Computed values

## Sr9FeO10 (P21/m)
r2SCAN+U results
formation energy: -2.86 eV per atom

## CuAlGe₂P₄ (I4̄, no. 82)
r2SCAN+rVV10 results
formation energy: -0.29 eV per atom

## ordered Mg₀.₇₅Cd₀.₂₅Te (P4̄m2, no. 115)
r2SCAN+rVV10 results
net magnetic moment: 0.00 μB per atom

## PdPtAu (P4/nmm, no. 129)
r²SCAN results
largest atomic moment: 0.43 μB
magnetisation: 0.16 T
size of the spin polarisation at Fermi level: 34 %
lead of parallel spins over the best other order: 0.0 meV per magnetic atom

## Na₂Ca₈O₉ (R3̄m, no. 166)
r²SCAN results
density: 3.25 g/cm³
energy above competing phases: 27 meV/atom
cohesive energy: 5.23 eV/atom

## ScTaFe4 (P-3m1)
PBE results
volume: 13.6 Å³ per atom

## Mn₂NiAu₂ (I4/mmm, no. 139)
r²SCAN results
formation energy: -0.23 eV per atom

## La2MnVO6 (C2/m)
r2SCAN+U results
calculated band gap: 0.81 eV

## EuB₂O₃F₂ (Pmn2₁, no. 31)
r²SCAN results
volume: 11.0 Å³ per atom

## Ba₃Mo₄O₁₃ (I4/mmm, no. 139)
r²SCAN results
volume: 13.4 Å³ per atom

## MnFeF₆ (P4̄2₁m, no. 113)
r2SCAN+U results
formation energy: -2.67 eV per atom

## FeSc₃O₆ (R32, no. 155)
r2SCAN+U results
calculated band gap: 3.04 eV

## Cs2NaAgBr6 (I4/m)
r2SCAN+rVV10 results
formation energy: -1.26 eV per atom

## SmRu2 (R-3m)
PBE results
formation energy: -0.19 eV per atom

## Cs3PbF5 (P63mc)
HSE06 results
calculated band gap: 5.82 eV

## Cs₂NaTlW₂O₈ (P3m1, no. 156)
HSE06 results
calculated least direct gap: 5.72 eV
density: 5.74 g/cm³

## Na₂Fe₃SbO₈ (P4₃32, no. 212)
r2SCAN+U results
remark: the magnetic order is undecided
net magnetic moment: 0.36 μB per atom

## SrIrBe (Imma)
r²SCAN results
net magnetic moment: 0.00 μB per atom

## Cs₂NaAl₃F₁₂ (R3̄m, no. 166)
r2SCAN0 results
calculated least direct gap: 10.92 eV
density: 3.89 g/cm³
energy above competing phases: -29 meV/atom

## Pt₃Pb₄Bi (P6₃/mmc, no. 194)
r²SCAN results
density: 13.51 g/cm³
energy above competing phases: 35 meV/atom
cohesive energy: 4.05 eV/atom
states at Fermi level: 0.49 per eV per atom

## tetragonal Rb2TeBr6 (I4/m)
r2SCAN+rVV10 results
calculated band gap: 2.13 eV
measured: Rb2TeBr6 (Fm-3m): optical gap 2.19 eV (optical)

## TlCuS (P4/nmm, no. 129)
r²SCAN results
electronic permittivity by r2SCAN: 13.28

## ordered Hg₀.₅Cd₀.₅Te (P4̄m2, no. 115)
PBE results
net magnetic moment: 0.00 μB per atom

## Cs₃AuSn₂ (I4̄2m, no. 121)
r²SCAN results
formation energy: -0.34 eV per atom

## SmRu₂SiP (I4mm, no. 107)
PBE results
remark: 4f moments left out
net magnetic moment: 0.00 μB per atom

## VP₂O₇ (Fdd2, no. 43)
r2SCAN+U results
net magnetic moment: 0.00 μB per atom

## paramontroseite VO2 (Pnma)
PBE results
volume: 10.9 Å³ per atom
measured: volume 11.21 Å³/atom (diffraction)

## ReOsSi4 (Cm)
r²SCAN results
calculated band gap: 0.00 eV

## KVS₂ (R3̄m, no. 166)
r²SCAN results
density: 3.08 g/cm³
energy above competing phases: 48 meV/atom
cohesive energy: 4.18 eV/atom

## AlOCl (Pmmn, no. 59)
HSE06 results
calculated least direct gap: 7.45 eV

## RhBO3 (R-3c)
HSE06 results
calculated least direct gap: 3.27 eV

## CoSbSe (P2₁3, no. 198), nonmagnetic calculation
r²SCAN results
density: 7.96 g/cm³
cohesive energy: 3.54 eV/atom
measured: CoSbSe (marcasite type, Pnnm): density 7.68 g/cm³ (298 K, X-ray density)